Calculations on layered lithium cobalt oxide (No. 166) with HSE06+D3, Reuss's bound, as under hydrostatic pressure yield a bulk modulus K of 174 GPa. When LiCoO2 (R-3m) is measured, the bulk modulus is 149 GPa. Calculations on Pd2Al (Pnma) with PET-MAD (a learned potential that was trained on r2SCAN), at its own relaxed structure and not DFT's yield a formation enthalpy of -0.84 eV atom⁻¹. Calculations on K3SmAs2S8 (C2/c) with LAK yield a formation enthalpy of -1.10 eV atom⁻¹. With LDA, we obtain for nickel a cell parameter a of 3.424 Å. As measured, it has a = 3.524 Å (fcc). Calculations on alpha-strontium metatantalate with r2SCAN+D3 yield a volume per atom of 13.1 Å^3/atom. When it is measured, the volume is 13.12 Å³/atom (diffraction). With GGA-PBEsol, we obtain for CsCl-type MgY an orientation-averaged shear modulus G of 21.2 GPa, an E_iso of 54.4 GPa, an isotropic Poisson's ratio of 0.285, a C11 of 52.6 GPa, a C12 of 36.8 GPa and a C13 of 36.8 GPa. Measurements on it find a shear modulus of 26.8 GPa (Voigt average from measured stiffnesses), a C11 of 53.3 GPa and a C12 of 36.4 GPa. Calculations on hcp Sc (P63/mmc) with LDA yield a volume per atom of 22.5 Å^3/atom. In experiments on it, the volume is 24.81 Å³/atom (diffraction). Calculations on Ba4Ge3S9Cl2 (No. 173) with HSE06+D3 yield a theoretical minimum direct band gap of 3.87 eV. As measured, it has a band gap of 2.91 eV (hexagonal). Calculations on vulcanite copper monotelluride (No. 59) with PBE+D3 yield a volume per atom of 21.3 Å^3/atom. As measured, it has a volume of 22.45 Å³/atom (diffraction). Calculations on gadolinium iron borate (No. 155) with vdW-DF3-opt2 yield a cell parameter a of 9.598 Å and a lattice constant c of 7.575 Å. Experimentally, GdFe3(BO3)4 (R32) has a = 9.52, c = 7.544 Å (297 K, diffraction). Calculations on zinc-blende CuCl (F-43m) with r2SCANh yield a formation enthalpy of -0.65 eV atom⁻¹. Experiment gives it a formation enthalpy of -137.2 kJ/mol. Calculations on δ-titanium hydride with GGA-PBE yield a cell parameter a of 4.421 Å. Experimentally, it has a = 4.44 Å (fcc, made by self-propagating combustion synthesis, X-ray diffraction). With TASK, we obtain for Cd3Cs2Te4 (No. 72) (geometry: r2SCAN-rVV10) a theoretical bandgap of 2.89 eV. In experiments on Cd3Cs2Te4 (Ibam), the band gap is 2.45 eV (direct). Calculations on monoclinic tungsten trioxide (No. 14) with GGA-PBEsol yield a theoretical minimum direct band gap of 1.36 eV. When it is measured, the smallest direct gap is 3.5 eV (direct optical gap, photoelectrochemical). Calculations on samarium phosphate (No. 14) with GGA-PBEsol yield a volume per atom of 11.8 Å^3/atom. As measured, SmPO4 (P21/c) has a volume of 11.76 Å³/atom (diffraction). With BEEF-vdW, we obtain for rhenium tetraboride (No. 194) a cell parameter a of 2.935 Å and a lattice constant c of 10.841 Å. In the lab, it shows a = 2.93, c = 10.815 Å (hexagonal, puckered boron layers linked by B2 dumbbells, 300 K, synchrotron powder XRD). Calculations on orthorhombic CaZrO3 (Pnma) with r2SCAN, at 300 K with vibrations yield a volume per atom of 13.0 Å^3/atom. Measurements on it find a volume of 12.87 Å³/atom (diffraction). Calculations on bismuth tellurochloride (No. 186) (geometry: r2SCAN-rVV10) with PBEsol-1/2 yield a theoretical bandgap of 2.20 eV. Measurements on it find a band gap of 0.7 eV (polar hexagonal layered, optical spectroscopy). With SCAN, we obtain for corundum-type titanium(III) oxide a formation enthalpy of -3.21 eV atom⁻¹. When Ti2O3 (R-3c) is measured, the formation enthalpy is -367 kcal/mol (corundum). With revPBE, we obtain for C15 Zn2Zr (No. 227) a net magnetic moment μ of 0.31 μB per atom. As measured, it has a saturation moment per atom of 0.04 μB (0 K, sample A). Calculations on cubic uranium nitride with r²SCAN yield an energy of cohesion of 6.71 eV atom⁻¹. Experimentally, it has a cohesive energy of 6.68 eV per atom (cubic, atomization enthalpy at 298 K, thermochemical cycle). Calculations on Sn3Y5 (No. 193) with r2SCAN+D4 yield a volume per atom of 28.4 Å^3/atom. As measured, Sn3Y5 (P63/mcm) has a volume of 28.03 Å³/atom (diffraction). Calculations on VLaI5O16 (No. 14) with PBE0 yield a cell parameter a of 7.561 Å, a unit-cell parameter b of 18.152 Å, a lattice constant c of 12.720 Å and a ∠(a, c) of 124.22 deg. Calculations on thorium oxysulfide (No. 129) with HSE06 yield a theoretical bandgap of 2.01 eV. Experiment gives it a band gap of 2.22 eV (single crystal, single-crystal optical absorption).